Simulation summary

Q: What does DFT (PBE) give for the (10-10) surface of 4H-SiC (hydrogen-terminated film, 10.7 Å thick)?
A: The ionization energy is 5.0 eV.

Q: What does PET-OMAD-S (machine-learned potential) give for the (100) surface of LaBC (No. 107) (d_slab = 8.0 Å)?
A: The E_surf is 0.5 J m⁻².

Q: What does DFT (PBE) give for the (11-20) surface of ordered HgSe0.5Te0.5 (No. 156) (d_slab = 6.9 Å)?
A: The electron affinity is 4.4 eV.

Task: estimate the DFT-LDA result for the (11-20) surface of ordered Zr0.5Ti0.5N (No. 166) (d_slab = 6.2 Å).
Answer: electron work function 3.2 eV

Q: What does DFT (PBE) give for Mn substituting for Co in fluorite-type CoSi2 (Fm-3m) (1 in 8)?
A: The cell length a is 5.390 Å, the mean distance between the dopant and its 8 nearest neighbours is 2.361 Å and the lattice volume change on a per-atom basis is 1.050 %.

Task: estimate the r2SCAN meta-GGA result for the (11-20) surface of SnSi5 (P3m1) (4.0 Å film, hydrogen-capped).
Answer: ionization energy 5.2 eV

Task: estimate the PBE+U result for the (0001) surface of ilmenite-type ZnTiO3 (d_slab = 9.2 Å).
Answer: ionization energy 6.2 eV

Task: estimate the MS2 result for the (110) surface of ZrSnSe4 (No. 74) (d_slab = 5.4 Å).
Answer: ionization energy 5.9 eV

Task: estimate the PET-OMat-S+D3(BJ) (machine-learned potential) result for an atomically thin sheet of ordered W0.5Mo0.5Se2 (No. 59) (N = 2 layers).
Answer: cleavage energy 0.6 J m⁻²

Q: What does r2SCAN meta-GGA give for a substitutional hydrogen impurity at the nitrogen site in Ta2CN (No. 51) (on 1 of 8 sublattice sites)?
A: The density of electronic states g(E) within roughly 0.4 eV on either side of the Fermi level is 0.448 states/eV per atom.

Q: What does DFT (PBEsol) give for the (010) surface of LuYNi2In (No. 38) (d_slab = 7.7 Å)?
A: The E_surf is 1.5 J m⁻².

Q: What does WC give for the (001) surface of Pt2Mo-type VNi2 (No. 71) (d_slab = 18.8 Å) (remark: doubtful: it includes the strain energy of another functional's geometry)?
A: The E_surf is 3.0 J m⁻².

Task: estimate the HSEsol result for an atomically thin sheet of tetradymite-type Sb2SeTe2 (No. 166) (N = 2 layers).
Answer: calculated direct band gap 0.618 eV
In the lab, bulk Sb2SeTe2 (R-3m) shows a band gap of 0.34 eV (296 K, optical transmission).

Q: What does BLYP give for the (110) surface of Fe2CoPd (No. 123) (d_slab = 7.8 Å) (remark: doubtful: it includes the strain energy of another functional's geometry)?
A: The E_surf is 1.6 J m⁻².

Q: What does DFT-LDA give for the (001) surface of epsilon-FeSi-type NiSi (d_slab = 11.2 Å)?
A: The electron work function is 4.9 eV.
Experiment gives NiSi (Pnma) a work function of 4.84 eV (approximate value).

Task: estimate the DFT (PBEsol) result for ordered Sn0.25Si0.75 (No. 11).
Answer: density of electronic states g(E) within roughly 0.4 eV on either side of the Fermi level 0.199 states/eV per atom

Task: estimate the DFT-LDA result for the (11-20) surface of GaAlAsSb (No. 160) (d_slab = 6.3 Å).
Answer: ionization energy 5.0 eV

Task: estimate the r2SCAN meta-GGA result for ScAlO3 (No. 161).
Answer: calculated maximum gap around the Fermi energy 5.356 eV and calculated occupied-unoccupied gap 5.356 eV

Task: estimate the DFT (PBE) result for Ta2CSe (P-6m2) (remark: without LO-TO splitting).
Answer: highest-frequency Γ mode without LO–TO splitting 531 cm^-1

Q: What does DFT (PBE) give for the (110) surface of zinc-blende GaP (d_slab = 7.7 Å)?
A: The electron affinity is 4.1 eV.
When it is measured, the electron affinity is 3.45 eV (single crystal, (110) face, cleaved surface, approximate preliminary value, photoemission).

Q: What does PET-MAD-S 1.6 (machine-learned potential) give for Bi substituting for Cd in zinc-blende CdTe (F-43m) (1 in 16)?
A: The substitutional energy is 1.7 eV.

Task: estimate the PBE+D4 result for a neutral vacant zinc site (next to 4 S) in CdZn3S3Se (No. 156) (32-atom supercell, +3% in-plane biaxial strain, (0001)-oriented in the ordered crystal's frame, pure-element reservoirs) (remark: doubtful: it includes the strain energy of another functional's geometry).
Answer: E_form 4.0 eV

Q: What does r2SCAN meta-GGA give for the (10-11) surface of Sn4As3 (No. 166) (d_slab = 10.6 Å) (remark: doubtful: it includes the strain energy of another functional's geometry)?
A: The E_surf is 0.5 J m⁻².

Q: What does DFT (PBE) give for TiAu4 (No. 87) (remark: doubtful: it includes the strain energy of another functional's geometry)?
A: The enthalpy of formation is -0.3 eV/atom.

Task: estimate the r2SCAN meta-GGA result for the (001) surface of stishovite (SiO2) (No. 136) (d_slab = 12.1 Å).
Answer: calculated direct band gap 3.372 eV
In experiments on bulk SiO2 (P42/mnm), the optical gap is 8.75 eV (single crystal, 290 K, optical absorption threshold).

Task: estimate the DFT (PBEsol) result for the (001) surface of LaNbO4 (No. 88) (d_slab = 11.7 Å).
Answer: ionization energy 6.9 eV

Task: estimate the EAM (force field) result for Co4PdPtNi8 (No. 10).
Answer: bulk modulus 177 GPa

Q: What does r2SCAN meta-GGA give for the (100) surface of ordered TiSi0.5Ge0.5 (No. 12) (d_slab = 4.3 Å)?
A: The electron work function is 3.6 eV.

Q: What does r2SCAN+D3(BJ) give for a sheet of InSbSTe2 (R3m) (2 layers)?
A: The cleavage energy is 0.4 J m⁻².

Task: estimate the DFT (PBEsol) result for an atomically thin sheet of MoS2.
Answer: electron affinity 4.2 eV

Q: What does SevenNet-l3i5 (machine-learned potential) give for LaTaN2F2 (No. 36)?
A: The lowest zone-center optical phonon frequency (negative if imaginary) is 49.24 cm^-1.

Task: estimate the HSE06 hybrid DFT result for Sn2GeSi5 (Pm) (remark: doubtful: it includes the strain energy of another functional's geometry).
Answer: formation energy referenced to the Pm phases of Sn3Si5 and Ge3Si5 7.503 meV atom⁻¹